First-principles data

With GGA-PBEsol, we obtain for tetragonal Fe5Ni in #123 (uniaxial [001] strain of +1.5%) (remark: not the ground state; without LO-TO splitting) a top zone-centre optical mode of 324 cm-1.
With HSE, we obtain for TaRh2In in Fm-3m (remark: without LO-TO splitting) a top zone-centre optical mode of 186 cm-1.
With r²SCAN, we obtain for rhombohedral O3RbTa in #148 (remark: without LO-TO splitting) a top zone-centre optical mode of 786 cm-1.
With HISS, we obtain for triclinic O8V2Zn3 in #2 (remark: without LO-TO splitting) a top zone-centre optical mode of 975 cm-1.
Calculations on trigonal KS2Y in #164 with r²SCAN (remark: without LO-TO splitting) yield a top zone-centre optical mode of 275 cm-1.
With MACE-MPA-0 (machine-learned potential), we obtain for tetragonal ordered Cs0.5K0.5InPb in #99 (remark: without LO-TO splitting) a top zone-centre optical mode of 103 cm-1.
Calculations on monoclinic CsFH in #12 with PBEsol+D4 (remark: without LO-TO splitting) yield a top zone-centre optical mode of 3959 cm-1.
Calculations on orthorhombic Ag3La4Pt2Zn3 in #42 with GGA-PBEsol (remark: without LO-TO splitting) yield a top zone-centre optical mode of 194 cm-1.
With GGA-PBEsol, we obtain for SrGeSSe in P4/mmm (remark: without LO-TO splitting) a top zone-centre optical mode of 271 cm-1.
With GGA-PBEsol, we obtain for tetragonal AgCa10Cu in #139 ((110) in-plane biaxial strain of +2.4%, no out-of-plane cell relaxation) (remark: without LO-TO splitting) a top zone-centre optical mode of 177 cm-1.
With HSEsol, we obtain for rhombohedral CoHf2V3 in #166 (remark: without LO-TO splitting) a top zone-centre optical mode of 342 cm-1.
Calculations on hexagonal Au2BiNi3 in #187 with BEEF-vdW (remark: without LO-TO splitting) yield a top zone-centre optical mode of 221 cm-1.
Calculations on tetradymite Bi2STe2 with vdW-DF-C09 (remark: without LO-TO splitting) yield a top zone-centre optical mode of 198 cm-1.
Calculations on La4N2S3 in C2/c (+1.5% uniaxial strain along [010]) with GGA-PBEsol (remark: without LO-TO splitting) yield a top zone-centre optical mode of 534 cm-1.
With PET-MAD-S 1.6 (machine-learned potential), we obtain for TiMoSi2 in Pmm2 (remark: without LO-TO splitting) a top zone-centre optical mode of 424 cm-1.
With r²SCAN, we obtain for Ga3Al2N4P in R3m (+1% biaxial strain in the (10-10) plane) (remark: without LO-TO splitting) a top zone-centre optical mode of 737 cm-1.
Calculations on trigonal ordered Rb0.5K2.5P in #156 with PET-OMat-S (machine-learned potential) (remark: without LO-TO splitting) yield a top zone-centre optical mode of 157 cm-1.
Calculations on rhombohedral HfS6Ti2 in #148 (in the unit cell of HfZr2S6) with optB88-vdW (remark: doubtful: the cells may differ in a second way, such as a distortion that only some of them made, so their differences needn't come from the stated change; without LO-TO splitting) yield a top zone-centre optical mode of 321 cm-1.
With r²SCAN, we obtain for Sr2CaO3 in P-3m1 (-0.5% biaxial strain in the (0001) plane) (remark: without LO-TO splitting) a top zone-centre optical mode of 483 cm-1.
With MACE-MPA-0 (machine-learned potential), we obtain for tetragonal Al2Ru in #139 (uniaxial [110] strain of -0.75%) (remark: without LO-TO splitting) a top zone-centre optical mode of 421 cm-1.
Calculations on zinc-blende Si0.5Ge0.5 (at p = 6 GPa) with GGA-PBEsol (remark: without LO-TO splitting) yield a top zone-centre optical mode of 433 cm-1. In experiments on Si0.5Ge0.5 (diamond-type random alloy, Fd-3m), the highest zone-centre phonon is 490 cm⁻¹ (film, 300 K, Raman scattering).
With MACE-MPA-0 (machine-learned potential), we obtain for trigonal MoN4Ti2V in #156 (in the unit cell of Cr2MoVN4) (remark: without LO-TO splitting) a top zone-centre optical mode of 645 cm-1.
Calculations on rhombohedral Mg2O5SnZn2 in #160 with r²SCAN (remark: without LO-TO splitting) yield a top zone-centre optical mode of 618 cm-1.
With GGA-PBEsol, we obtain for orthorhombic GaGe3Ti2 in #38 (+1.6% biaxial strain parallel to (001)) (remark: without LO-TO splitting) a top zone-centre optical mode of 283 cm-1.